Computed values

Crystal  Space group  Case  measured  Method  Mean atomic volume [Å³/atom]
ordered Sn$_{0.5}$Ge$_{0.5}$  Pmma, orthorhombic  -  -  rSCAN  29.0
ScGaO3  R3c  +1% biaxial strain in the (0001) plane  -  DFT (PBE)  11.2
B2 TmCd  -  -  volume = 24.21 Å³/atom (diffraction)  DFT (PBEsol)  25.3
Hf2 O8 Ti1 Zr1  P$\bar{4}$2m, tetragonal  -  -  DFT (PBE)  10.9